Calculated properties

MgCu (Pm-3m) (shear strain of +2.25% between the [001] and [110] directions) was studied in AM05, where its min. optical phonon freq. at Γ (imag. as negative) equals 234.9 cm-1.

Measurements on WC (phase not stated) find a density of 15.6 g/cm³ (ceramic, hot-pressed, W2C second phase present, Archimedes water immersion). Within DFT (PBEsol), tungsten carbide (WC) (Cmcm) is found to have a density of 14.83 g cm⁻³, a mean NN distance of 2.125 Å, a cell parameter a of 3.026 Å, a unit-cell parameter b of 9.770 Å, a lattice parameter c of 2.967 Å and an average nearest-neighbor distance at the 2-coordinate C site of 2.125 Å.

BaTi2HfO6 (R32) was studied in DFT (PBEsol), where its DOS within ~0.2 eV of EF equals 0.413 states/eV per atom, its DOS spin polarization near EF equals 36.49 % and its highest spin magnetic moment among all atomic sites equals 0.581 Bohr magnetons.

Within GLLB-SC, Ge2SbScTe5 (P3m1) is found to have an electron effective mass of 0.58 m_0.

Within WC, MnPt2Fe3 (P4/mmm) is found to have a net spin moment of 2.05 μ_B/atom.

Sn4Pb2Se3Te3 (P2/m) (at 4 GPa) was studied in PET-MAD-S 1.6 (machine-learned potential), where its volume equals 28.6 Å³ per atom.

Experiment gives BiCuS2 (Pnma) a = 6.134, b = 3.911, c = 14.548 Å (diffraction, on the paper's own axes). Experiment gives unstrained BiCuS2 (emplectite, Pnma) a density of 6.38 g/cm³. Within DFT (PBE), emplectite BiCuS2 (-1.5% [100] uniaxial strain) is found to have a cell parameter a of 6.200 Å, a unit-cell parameter b of 3.961 Å, a lattice parameter c of 14.58 Å, a density of 6.246 g cm⁻³, a mean NN distance of 2.384 Å and a smallest first-neighbour distance of bismuth of 2.595 Å.

V2SnCGe2 (I-4m2) was studied in r2SCAN meta-GGA, where its DOS within ~0.2 eV of EF equals 0.603 states/eV per atom.

A two-dimensional crystal of BiSbS3 (-1.6% in-plane biaxial strain) was studied in HSE06@PBE (remark: doubtful), where its ionization potential equals 6.46 eV.

Within SevenNet-l3i5 (machine-learned potential), Ga4AgPt (P4/mmm) is found to have a formation energy from the elements of -0.18 eV per atom.

Within DFT (PBE), LaAlO3 (I4/mcm) (+1.5% uniaxial strain along [001]) (remark: without LO-TO splitting) is found to have a highest Γ-point phonon frequency of 721 cm-1.

Within PBE+D3(BJ), ordered AlTe0.5Se0.5 (R3m) (shear strain of +1.5% between the [11-20] and [0001] directions) is found to have a mean NN distance of 2.548 Å, a smallest first-neighbour distance of selenium of 2.504 Å and a maximum first-shell bond length around selenium of 2.506 Å.

Within DFT (PBE), Al3Ga3As2Sb4 (Cm) ((100) biaxial strain, ε = -1.6%) (remark: doubtful: the gap is so narrow that the bands may be inverted) is found to have a hole effective mass mh* harmonically averaged over directions of 0.148 m_0.

MnIn2Ba2O6 (I4/mmm) was studied in DFT (PBE) (remark: doubtful), where its DOS within ~0.4 eV of EF equals 0.151 states/eV per atom and its DOS spin polarization near EF equals -19.31 %.

In3GaS4 (I-42m) was studied in RPBE, where its calculated smallest direct gap equals 0.235 eV.

ZrCo2O5 (Cmcm) was studied in PBE+U, where its volume equals 12.4 Å³ per atom.

Zn3CdS2Se2 (P3m1) (+2.4% strain along [1-100], no Poisson relaxation) was studied in r²SCAN0, where its calculated electronic band gap equals 2.68 eV.

WHfN (P31m) ((11-20) biaxial strain, ε = +2.4%) was studied in r2SCAN meta-GGA (remark: doubtful), where its ΔE vs. the undeformed cell equals 23.79 meV atom⁻¹.

Cd2PdLi (Fm-3m) (at a pressure of 5 GPa) was studied in r2SCAN meta-GGA, where its bulk modulus B0 equals 106 GPa.

stannite CdCu2SiTe4 was studied in DFT (PBEsol), where its volume equals 27.4 Å³ per atom.

Within PBE+D3(BJ), Ga4PAs2Sb (I-42m) is found to have a volume of 23.7 Å³ per atom.

Co3Cu5 (Im-3m) was studied in DFT-LDA (remark: doubtful: it includes the strain energy of another functional's geometry), where its formation energy from the elements equals 0.26 eV per atom.

marcasite-type osmium diphosphide (Pnnm) (+2% strain along [100], no Poisson relaxation) was studied in DFT (PBEsol), where its mean NN distance equals 2.300 Å, its smallest first-neighbour distance of osmium equals 2.351 Å and its maximum first-shell bond length around osmium equals 2.395 Å.

Within DFT (PBEsol), NbP (I41md) (at 2 GPa) is found to have a volume of 15.4 Å³ per atom.

Bi4Pt4Y3La (Cm) was studied in PET-OMAD-S (machine-learned potential) (remark: without LO-TO splitting), where its highest Γ-point phonon frequency equals 174 cm-1.

Within HSEsol, MnFeSSe (R3m) ((10-10) biaxial strain, ε = +2.4%) is found to have a net spin moment of 1.25 μ_B/atom.

Within rev-vdW-DF2, SnSb2Te4 (R-3m) ((0001) biaxial strain, ε = +0.8%) is found to have a ΔE vs. the undeformed cell of 0.802 meV atom⁻¹ and an average in-plane stress (σxx + σyy)/2 (tensile > 0) of 0.497 GPa.

w-boron nitride (+1.6% (11-20) biaxial strain, out-of-plane dimension fixed) was studied in vdW-DF-cx, where its electron effective mass equals 0.42 m_0.

Within DFT (PBEsol), zinc metastannate (ZnSnO3) (R32) ((0001) biaxial strain, ε = -1%) is found to have a perpendicular strain ε⊥ along the (0001) normal of 0.916 %.

As measured, Ni3Fe (Pm-3m) has a C11 of 246 GPa (298 K), a C12 of 148 GPa (298 K) and a C44 of 123 GPa (rectangular parallelepiped resonance). Within CHGNet 0.3.0 (machine-learned potential), L12 Ni3Fe (Pm-3m) is found to have a G_Hill of 39.93 GPa, a Hill-averaged Young's modulus of 107.7 GPa, a single-crystal elastic constant C11 of 147.7 GPa, a single-crystal elastic constant C12 of 104.1 GPa, a single-crystal elastic constant C44 of 59.76 GPa and a Poisson's ratio (Voigt–Reuss–Hill average) of 0.349.

Within WC, PbMg2Ba (P4/mmm) is found to have a DOS within ~0.2 eV of EF of 0.678 states/eV per atom and a Fermi velocity averaged over the Fermi surface of 4.960 10⁵ m/s.

Within BLYP, InBAlN3 (P3m1) is found to have a hole effective mass mh* harmonically averaged over directions of 0.571 m_0.